Calculated properties

compound, space group, system, method, mean atomic volume [Å3/atom], measured
HfVAl2, P4/mmm, -, GAM, 16.3, -
FeCoS2, P-4m2, -, rVV10, 16.2, -
Al2S2Se, I41md, -, PET-MAD-S 1.6 (machine-learned potential), 24.6, -
Sr2AsI, R-3m, -, TM, 35.2, -
ScPt2Pb, Fm-3m, -, hybrid DFT (HSE06), 18.6, -
Mg6La4CuAg, Fmm2, -, HSEsol, 26.0, -
orthorhombic platinum monosilicide, -, -, r²SCAN+SOC, 15.0, volume 14.79 Å³/atom (diffraction)
CaAgO2, P4/mmm, -, MACE-MPA-0 (machine-learned potential), 13.9, -
Ba2Ni3Ga, Pmm2, -, DFT (PBEsol), 22.4, -
YRu2GeSi, I4mm, ε_biax = +1% in the (001) plane, DFT (PBEsol), 16.9, -
Ba2Y2O5, C2/m, [100] axis strained uniaxially by -4.5%, MACE-MPA-0 (machine-learned potential), 17.6, -
indium sesquitelluride, R-3c, -, PET-MAD-S 1.6 (machine-learned potential), 32.5, In2Te3 (F-43m): volume 35.18 Å³/atom (diffraction)
MgSe, P42/mnm, -, DFT (PBEsol), 27.3, -
LiRbNa2Se2, P4mm, -, PET-OMat-S+D3(BJ) (machine-learned potential), 26.8, -
LaGaSiN, P4/nmm, -, optB88-vdW, 18.1, -
AgAl3As2Te2, P-4m2, -, DFT (r2SCAN), 26.6, -
Nb3Mo4Cu, I4/mmm, -, DFT (PBEsol), 15.7, -
AgCu2I4, I-4, -, GFN1-xTB (tight binding), 32.8, -
Sn3Te2Se, P-3m1, -, DFT (PBEsol), 29.4, -
Ca2PdPtN2, Pmmm, -, SevenNet-l3i5 (machine-learned potential), 16.8, -
Ca3Sr3As4P2, P-62m, -, PET-OMAD-S (machine-learned potential), 26.9, -
Ti4InSnC2, P-6m2, -, PET-MAD-S 1.6 (machine-learned potential), 15.0, -
GaAl3PAs3, Pmm2, -, SevenNet-l3i5+D3(BJ) (machine-learned potential), 22.1, -
SrPb5Se6, C2/m, -, DFT (r2SCAN), 29.8, -